compound, symmetry, case, method, computed smallest direct gap [eV], measured
ordered GaTe₀.₅Se₀.₅, "R3m, no. 160", ε_biax = -2.25% in the (0001) plane, PBEsol+D3, 0.700, "GaTe0.5Se0.5 (alloy, monoclinic, C2/m): band gap 1.8 eV (nanostructure, photoluminescence)"